DFT results

BiCu$_{2}$O$_{4}$Y (P$\bar{3}$m1), 1 + 1 superlattice by WC -> calculated energy gap 0.85 eV
Ga$_{2}$PtRh$_{3}$ (P2/m) by HISS -> lowest ω$_{opt}$(Γ) (< 0 if imaginary) 71.68 cm^-1
ordered Ga$_{0.5}$Al$_{0.5}$As (R$\bar{3}$m) by hybrid DFT (HSE06) -> formation energy per atom -0.14 eV per atom
Al$_{6}$O$_{12}$W (R$\bar{3}$) by vdW-DF-cx (remark: doubtful) -> hole effective mass (harmonic mean over directions) 0.987 m0
ordered Sc$_{0.5}$Al$_{0.5}$N (P2/m) by DFT (r2SCAN) -> bulk modulus K 231 GPa
AuBaNaTe$_{2}$ (P2/c) by DFT-PBEsol -> bulk modulus K 24 GPa
ordered BeZn$_{1.5}$Cd$_{0.5}$Se$_{1.5}$S$_{0.5}$Te (P1) by hybrid DFT (HSE06) -> calculated energy gap 2.36 eV
ordered Mg$_{0.4}$Hg$_{0.2}$Zn$_{0.4}$Te (R3m) by DFT-PBEsol (remark: without LO-TO splitting) -> top zone-centre optical mode 281 cm^-1
Al$_{2}$MoTi$_{3}$ (P$\bar{3}$m1) by PET-OMat-S (machine-learned potential) (remark: without LO-TO splitting) -> top zone-centre optical mode 354 cm^-1
ordered In$_{0.2}$Ga$_{0.8}$N (R3m) by PET-OMat-S (machine-learned potential) -> Voigt–Reuss–Hill shear modulus 91.16 GPa, modulus of elasticity (Hill average) 227.7 GPa, elastic modulus C$_{11}$ 291.0 GPa, elastic modulus C$_{12}$ 85.12 GPa, elastic modulus C$_{13}$ 68.44 GPa, elastic modulus C$_{33}$ 337.4 GPa
AgAu$_{2}$BaGa (I$\bar{4}$m2) by DFT (LDA) -> volume per atom 22.3 Å3/atom
Sc2InGaN4 (Amm2), -1.2% uniaxial strain along [100] by PBEsol on HSE06 bands+SOC -> orientation-averaged electron mobility at 300 K 672.0 cm²/(V s), electron mobility parallel to the applied stress at 300 K 662.5 cm²/(V s), mean electron mobility transverse to the applied stress at 300 K 676.8 cm²/(V s), orientation-averaged mobility of holes at 300 K 52.37 cm²/(V s), hole mobility parallel to the applied stress at 300 K 74.71 cm²/(V s), μ$_{p}$ (⊥ stress, avg., 300 K) 41.20 cm²/(V s)
AuNTi$_{3}$ (Pm$\bar{3}$m), +2% biaxial strain in the (001) plane by hybrid DFT (HSE06) -> volume per atom 14.1 Å3/atom
Zr4FeNi (P4/mmm) by EAM (force field) -> Voigt–Reuss–Hill shear modulus 44.20 GPa, modulus of elasticity (Hill average) 118.1 GPa, elastic modulus C$_{11}$ 156.9 GPa, elastic modulus C$_{12}$ 92.44 GPa, elastic modulus C$_{13}$ 109.6 GPa, elastic modulus C$_{33}$ 144.4 GPa
AgCu$_{4}$Ti (F$\bar{4}$3m) by PET-MAD-S 1.6 (machine-learned potential) -> v$_{L}$ (polycrystal) 5.022 km/s, transverse acoustic velocity v$_{T}$ in polycrystalline form 2.730 km/s, Debye temperature (elastic) 384.7 K
Rh$_{6}$TiW (P$\bar{6}$m2) by r2SCAN+SOC -> formation energy per atom -0.48 eV per atom
Li2HgSiSe3Te (Cm) by hybrid DFT (HSE06) -> formation energy per atom -0.76 eV per atom
AuFe$_{2}$Rh (C2/m) by DFT-PBEsol -> DOS within ~0.4 eV of E$_{F}$ 0.832 states/eV per atom, spin polarization near the Fermi level -31.08 %, max. atomic spin moment m$_{s}$ 2.903 Bohr magnetons
Ge$_{2}$LaPtSi (I4mm) by MS0 (remark: doubtful: it includes the strain energy of another functional's geometry) -> formation energy per atom -0.81 eV per atom
Mo2WRu3Ni6 (C2/m) by DFT (r2SCAN) -> mean separation ⟨d⟩ between tungsten and its 12 closest neighbors 2.601 Å, mean separation ⟨d⟩ between molybdenum and its 12 closest neighbors 2.603 Å
BiLaRb$_{2}$S$_{2}$Te$_{2}$ (P2/m) by DFT (LDA) -> volume per atom 33.4 Å3/atom
AgCaPSr (F$\bar{4}$3m) by AM05 -> formation energy per atom -0.60 eV per atom
Al$_{3}$ZnZr$_{2}$ (R$\bar{3}$m) by DFT-PBEsol -> DOS within ~0.2 eV of E$_{F}$ 0.525 states/eV per atom
hcp lutetium, +3% biaxial strain in the (11-20) plane by SG4 -> volume per atom 29.4 Å3/atom; vs experimental value: unstrained Lu (P63/mmc): volume = 29.69 Å³/atom (diffraction)
Cd2SSe (R3m), +1.5% biaxial strain in the (0001) plane by hybrid DFT (HSE06) -> calculated energy gap 1.65 eV
BeK$_{3}$RbSb$_{2}$ (R3m) by SevenNet-l3i5+D3(BJ) (machine-learned potential) -> formation energy per atom -0.28 eV per atom
Pt4Ge (Cmmm) by MACE-MPA-0 (machine-learned potential) -> frequency of the highest optical mode at Γ in the computed cell 244.5 cm^-1
molybdenum monocarbide (Cmcm) by vdW-DF2 -> DOS within ~0.2 eV of E$_{F}$ 0.589 states/eV per atom, average v$_{F}$ 5.081 10⁵ m/s
Au$_{2}$Sn (Cmc2$_{1}$) by DFT (r2SCAN) -> volume per atom 20.9 Å3/atom
AgMgO$_{6}$Se$_{2}$ (C2/m), +1.2% uniaxial strain along [100] by DFT (r2SCAN) -> lowest ω$_{opt}$(Γ) (< 0 if imaginary) 100.2 cm^-1
LaYTl2S4 (P2/m), +1.6% biaxial strain in the (001) plane by DFT (LDA) -> strain energy 3.594 meV per atom, ⟨σ$_{∥}$⟩ (tension positive) 1.372 GPa
Al$_{3}$AsBi$_{4}$In$_{2}$ (R3m) by DFT (LDA) -> calculated energy gap 0.00 eV